NiIr3Co4 in C222
functional: PET-OMat-S (machine-learned potential)
K_0: 188 GPa

rhombohedral CInY2 in #166
functional: SevenNet-l3i5 (machine-learned potential)
K_0: 77 GPa

trigonal BaMgO8Si2Sr2 in #164, keeping the BaCa2MgSi2O8 lattice
functional: GGA-PBEsol
calculated VBM–CBM gap: 5.27 eV

tetragonal MoPt4 in #87
functional: HSE
K_0: 295 GPa

orthorhombic AsGa3PSb in #44
functional: PET-OMAD-S (machine-learned potential)
remark: doubtful
average lattice thermal conductivity at 300 K: 17.64 W m-1 K-1
mean κ_lat of the monoisotopic crystal at T = 300 K: 17.96 W m-1 K-1

Ti3WN2 in Imm2
functional: r²SCAN
E_form: -1.13 eV atom⁻¹

tetragonal BiO2Y2 in #139, +2.4% (100) biaxial strain, out-of-plane dimension fixed
functional: WC
calculated VBM–CBM gap: 0.00 eV
experimental value: unstrained BiO2Y2 (I4/mmm): band gap 0 eV (a metal, no gap)

tetragonal RhSi2V5 in #115
functional: DFT-LDA
density of states within about 0.2 eV of the Fermi energy: 0.703 states/eV per atom

trigonal MgO3Zn2 in #156, +1% equibiaxial strain in (0001)
functional: GGA-PBEsol
lowest optical phonon frequency at Γ (imaginary shown as negative): 81.95 cm-1
average lattice thermal conductivity at 300 K: 33.80 W m-1 K-1
lattice thermal conductivity perpendicular to the c axis at 300 K: 37.14 W m-1 K-1
κ_L,c(300 K): 27.11 W m-1 K-1
mean κ_lat of the monoisotopic crystal at T = 300 K: 36.29 W m-1 K-1

rhombohedral Cl6RbRe in #148, keeping the CsReCl6 lattice
functional: PET-OMat-S (machine-learned potential)
remark: without LO-TO splitting
top zone-centre optical mode: 360 cm-1

tetragonal BrCl4IRb2Se in #107
functional: r²SCAN
average electron effective mass: 0.46 m0

tetragonal Ag2AuZn in #139
functional: optB88-vdW
mean atomic volume: 17.0 Å3/atom

VIr in Pmma
functional: HSE
remark: without LO-TO splitting
top zone-centre optical mode: 269 cm-1

tetragonal AgBr2Cl4Fr2Y in #139
functional: GGA-PBEsol
total (electronic + ionic) dielectric constant: 11.2

monoclinic AlAs3B3Sb in #8
functional: GGA-PBEsol
remark: doubtful: the gap is so narrow that the bands may be inverted
average electron effective mass: 0.32 m0

hcp Li in P63/mmc
functional: PET-OMAD-S (machine-learned potential)
Hill shear modulus: 4.49 GPa
Hill Young's modulus E_H: 12.07 GPa
elastic tensor component C11: 18.71 GPa
elastic tensor component C12: 13.20 GPa
elastic tensor component C13: 6.33 GPa
elastic tensor component C33: 26.61 GPa
experimental value: Li (Im-3m): Young's modulus 11.8 GPa; Li (phase not stated): shear modulus 4.2 GPa (83 K, low reliability)

orthorhombic O2Se in #46
functional: HSE
calculated smallest direct gap: 4.373 eV

monoclinic Cu4PbSnTe6 in #8
functional: N12
density of states within about 0.4 eV of the Fermi energy: 0.365 states/eV per atom

Rb2Se in Fdd2
functional: HSE
calculated VBM–CBM gap: 2.58 eV

tetragonal PRu2Si in #123
functional: rev-vdW-DF2
E_form: -0.38 eV atom⁻¹

monoclinic Ba2CaO6W in #12, +2% [001] uniaxial strain
functional: HSE
calculated smallest direct gap: 4.345 eV
experimental value: unstrained Ba2CaO6W (I4/m): band gap 3.6 eV (powder, diffuse reflectance)

SrMoO4 in R-3m, on the lattice of SrUO4
functional: r²SCAN
remark: doubtful: two programs disagree under PBEsol; without LO-TO splitting
top zone-centre optical mode: 761 cm-1
experimental value: unstrained SrMoO4 (I41/a): highest zone-centre phonon 888 cm⁻¹ (spontaneous Raman)

trigonal CHf2 in #164
functional: r2SCAN-L
mean atomic volume: 16.4 Å3/atom

rhombohedral Br2Mg in #166
functional: PET-MAD-S 1.6+D3(BJ) (machine-learned potential)
remark: without LO-TO splitting
top zone-centre optical mode: 312 cm-1